* wurtzite AlN (space group P63mc), under uniaxial strain of +1.2% in the [0001] direction: PBEsol (remark: without LO-TO splitting) highest-frequency Γ mode without LO–TO splitting 707 1/cm [experiment: AlN (F-43m): highest zone-centre phonon = 646 cm⁻¹ (film, infrared spectroscopic ellipsometry)]
* orthorhombic Hf4Ti4CN7 (space group Amm2), at p = 20 GPa: PBE calculated bandgap 0.00 eV
* monoclinic Pt3PdGe2Si2 (space group Pm): PBE average of the 10 shortest interatomic distances from the Pd site 2.739 Å
* Sn3V2S2Se8 (space group P3m1): optB88-vdW (remark: doubtful: it includes the strain energy of another functional's geometry) formation enthalpy -0.45 eV per atom